Crystal & Symmetry & System & Method & Remark & Result & experiment \\
\hline
hexagonal ZnTiO$_{3}$ & - & -0.5% uniaxial deformation along [0001] & HSE06 hybrid DFT & - & theoretical band gap 4.84 eV & unstrained ZnTiO3 (R-3): band gap = 3.1 eV \\
monoclinic RuAsSe & P2$_{1}$, No. 4 & - & HSE06 hybrid DFT & - & theoretical smallest direct gap 1.971 eV & - \\
Sb8SeS5Te6 & Pm & - & HSE06+D3(BJ) & - & theoretical smallest direct gap 0.415 eV & - \\
C6H10O6 & C2 & at 6 GPa & HSE06+D3(BJ) & - & theoretical smallest direct gap 5.824 eV; hole mass (harmonic mean over directions) 1.850 m_e & - \\
Ga6N2P3As & P3m1 & +3% shear strain between [1-100] and [0001] & PET-OMAD-S (machine-learned potential) & - & energy relative to the unstrained cell 2.127 meV/atom; shear stress 1.259 GPa & - \\
monoclinic C$_{7}$H$_{5}$P & Pc, No. 7 & - & rVV10 & - & volume 11.8 Å³ per atom & - \\
monoclinic LaCoNiGa$_{5}$ & C2/m, No. 12 & - & SevenNet-0 (machine-learned potential) & - & volume 17.1 Å³ per atom & - \\
triclinic LiCdInTe$_{2}$Se & P1, No. 1 & P1-ordered, unlike-pair fraction 56% & PET-OMAD-S (machine-learned potential) & - & volume 30.6 Å³ per atom & - \\
monoclinic WAlO$_{4}$ & C2/m, No. 12 & +2.4% (001) biaxial strain & DFT (PBEsol) & - & volume 10.2 Å³ per atom & unstrained WAlO4 (C2/m): volume = 9.78 Å³/atom (diffraction) \\
hexagonal Ta$_{3}$Ru$_{3}$GeSi$_{2}$ & P-62m, No. 189 & in the unit cell of Hf$_{3}$Ru$_{3}$GeSi$_{2}$ & DFT (PBEsol) & - & density of states within about 0.2 eV of the Fermi level 0.973 states/eV per atom & - \\
monoclinic SnC$_{2}$O$_{4}$ & C2/c, No. 15 & -1.5% (001) biaxial strain & vdW-DF-cx & - & theoretical smallest direct gap 2.439 eV & - \\
YFeC2 & P4/nmm & - & rVV10 & - & elastic constant C13 99.73 GPa; elastic constant C33 283.4 GPa; elastic constant C44 70.91 GPa; largest spin moment on one atom 1.107 μB; magnetocrystalline anisotropy (positive for an easy axis) 0.025 meV/atom; magnetocrystalline anisotropy per volume (positive for an easy axis) 0.347 MJ/m³ & - \\
tetragonal CSe$_{2}$ & P4$_{2}$/mnm, No. 136 & - & rVV10 & doubtful & mean electron effective mass 0.82 electron masses & - \\
Sn3Si2 & R-3m & - & r2SCAN meta-GGA & - & lattice constant a 4.327 Å; lattice constant c 53.12 Å; density 4.769 g/cm³; mean distance to the nearest neighbour 2.560 Å; shortest distance from Si to its first shell of neighbours 2.349 Å; longest distance from Si to its first shell of neighbours 2.636 Å & - \\
zinc-blende SiGe & - & -1% uniaxial deformation along [001] & DFT-LDA & - & volume 20.8 Å³ per atom & - \\
rhombohedral AgCu$_{5}$ & R32, No. 155 & in the unit cell of RhCu$_{5}$ & OFR2 & - & density of states within about 0.2 eV of the Fermi level 0.319 states/eV per atom & - \\
L12 TiPd$_{3}$ & - & +1.2% (111) biaxial strain & r2SCAN meta-GGA & - & lowest optical phonon at the zone centre (negative if imaginary) 125.5 cm⁻¹ & - \\
hexagonal ScPd$_{6}$Si$_{2}$ & P-62m, No. 189 & - & r2SCAN-L & - & density of states within about 0.2 eV of the Fermi level 0.232 states/eV per atom & - \\
orthorhombic Rh$_{4}$PdNi & Amm2, No. 38 & - & MACE-MPA-0 (machine-learned potential) & - & shear modulus (Hill average) 84.36 GPa; Young's modulus (Hill average) 224.8 GPa; Poisson's ratio (Hill average) 0.332; longitudinal speed of sound in a polycrystal 5.401 km/s; transverse speed of sound in a polycrystal 2.708 km/s; elastic Debye temperature 376.3 K & - \\
monoclinic Ag$_{2}$CdSiS$_{2}$Se$_{2}$ & C2, No. 5 & -1.6% uniaxial deformation along [010] & B3LYP & - & theoretical smallest direct gap 2.140 eV & - \\
monoclinic BaCa$_{3}$Ge$_{4}$O$_{12}$ & Pm, No. 6 & -3.6% (100) biaxial strain & LC-ωPBE & - & theoretical band gap 9.17 eV & - \\
cubic Co$_{5}$NiTe$_{8}$ & F-43m, No. 216 & - & MACE-MPA-0 (machine-learned potential) & - & lowest optical phonon at the zone centre (negative if imaginary) 83.33 cm⁻¹ & - \\
orthorhombic ScAgZn$_{6}$ & Cmmm, No. 65 & ordered Cmmm structure & PET-OMat-S (machine-learned potential) & - & transverse speed of sound in a polycrystal 1.767 km/s; elastic Debye temperature 233.1 K & - \\
trigonal NaSrSbCl$_{6}$ & P312, No. 149 & - & HLE17 & doubtful & mean electron effective mass 1.93 electron masses & - \\